Computed values

- Nb3In in Pm-3n: PET-OMAD-S (machine-learned potential) volume 18.2 Å³/atom; vs observed: volume 18.64 Å³/atom (diffraction)
- rock-salt MgS, [110] axis strained uniaxially by +1.5%: DFT (PBEsol) volume 17.5 Å³/atom; vs observed: unstrained MgS (Fm-3m): volume 17.61 Å³/atom (diffraction)
- rock-salt TiC in Fm-3m, +0.8% biaxial strain in the (001) plane: PET-OMat-S (machine-learned potential) volume 10.3 Å³/atom; vs observed: unstrained TiC (Fm-3m): volume 10.13 Å³/atom (diffraction)
- NiAl in R-3m: DFT-LDA volume 11.4 Å³/atom; vs observed: NiAl (Pm-3m): volume 11.96 Å³/atom (diffraction)
- SrSi in Cmcm: r2SCAN meta-GGA volume 27.7 Å³/atom; vs observed: volume 27.64 Å³/atom (diffraction)
- body-centered cubic Ta: PET-OMAD-S (machine-learned potential) volume 17.7 Å³/atom; vs observed: volume 18.01 Å³/atom (diffraction)
- cubic CdSe in F4̄3m, [001] axis strained uniaxially by -1.6%: DFT-LDA volume 27.7 Å³/atom; vs observed: unstrained CdSe (P63mc): volume 28.05 Å³/atom (diffraction)
- bcc W: PET-MAD-S 1.6 (machine-learned potential) volume 15.9 Å³/atom; vs observed: volume 15.85 Å³/atom (298 K, diffraction)
- Ir₃Ni in P6̄m2: DFT (PBEsol) volume 13.3 Å³/atom
- Al in I4/mmm: DFT (PBEsol) volume 16.2 Å³/atom; vs observed: Al (Fm-3m): volume 16.60 Å³/atom (diffraction)
- InAlP₂ in P3m1, biaxially strained by -4.5% in the (0001) plane: DFT (PBE) volume 21.9 Å³/atom
- wurtzite InN, [0001] axis strained uniaxially by +0.5%: DFT (PBEsol) volume 15.6 Å³/atom; vs observed: unstrained InN (P63mc): volume 15.39 Å³/atom (diffraction)
- CsI in Fm-3m: PET-OMAD-S (machine-learned potential) volume 55.6 Å³/atom; vs observed: CsI (Pm-3m): volume 47.62 Å³/atom (diffraction)
- hexagonal close-packed Ru, external pressure of 1.5 GPa: DFT (PBEsol) volume 13.2 Å³/atom; vs observed: Ru (P63/mmc) at ambient pressure: volume 13.57 Å³/atom (diffraction)
- antifluorite Na₂Te: DFT-LDA volume 30.0 Å³/atom; vs observed: volume 32.42 Å³/atom (diffraction)
- AgTaO₃ in R3̄c: DFT (PBEsol) volume 12.0 Å³/atom; vs observed: AgTaO3 (R3c): volume 12.10 Å³/atom (diffraction)
- YTl in R3̄m: PET-OMAD-S (machine-learned potential) volume 26.0 Å³/atom; vs observed: YTl (Pm-3m): volume 26.39 Å³/atom (diffraction)
- WC-type MoP, external pressure of 4 GPa: DFT (PBE) volume 14.3 Å³/atom; vs observed: MoP (P-6m2) at ambient pressure: volume 14.35 Å³/atom (diffraction)
- Ti₃CdC in Pm3̄m: PET-OMAD-S (machine-learned potential) volume 14.7 Å³/atom
- rhombohedral GeTe, external pressure of 1 GPa: MACE-MPA-0 (machine-learned potential) volume 27.6 Å³/atom; vs observed: GeTe (Fm-3m) at ambient pressure: volume 27.27 Å³/atom (diffraction)
- Cd₄SeS₃ in Cm: DFT (PBEsol) volume 25.6 Å³/atom
- Ag₂CuTi in P3m1: EAM (force field) volume 16.3 Å³/atom
- MgAlSi in P4/nmm: r2SCAN meta-GGA volume 17.8 Å³/atom
- rock-salt ScS in Fm-3m, +1.6% uniaxial strain along [001]: PET-MAD-S 1.6 (machine-learned potential) volume 17.9 Å³/atom; vs observed: unstrained ScS (Fm-3m): volume 17.23 Å³/atom (diffraction)
- GaAlPSb in P3m1: DFT (PBE) volume 25.1 Å³/atom
- CdS in P6₃/mmc: PET-OMAD-S (machine-learned potential) volume 20.0 Å³/atom; vs observed: CdS (F-43m): volume 24.81 Å³/atom (diffraction)
- ZrScN2 in Pmmn, 2 + 2 superlattice: r2SCAN meta-GGA volume 11.7 Å³/atom
- YRh₂Ge₂ in I4/mmm: r2SCAN meta-GGA volume 17.4 Å³/atom; vs observed: volume 17.18 Å³/atom (diffraction)
- RbN₃ in P4/mmm, biaxially strained by -1.5% in the (100) plane: r2SCAN+D3(BJ) volume 18.7 Å³/atom
- D022 NbAl₃: DFT (PBEsol) volume 15.7 Å³/atom
- BN in F4̄3m, biaxially strained by -1% in the (110) plane: DFT (PBE) volume 5.9 Å³/atom; vs observed: unstrained BN (F-43m): volume 5.91 Å³/atom (diffraction)
- YHg₂ in P6/mmm: r2SCAN meta-GGA volume 24.0 Å³/atom; vs observed: volume 23.23 Å³/atom (diffraction)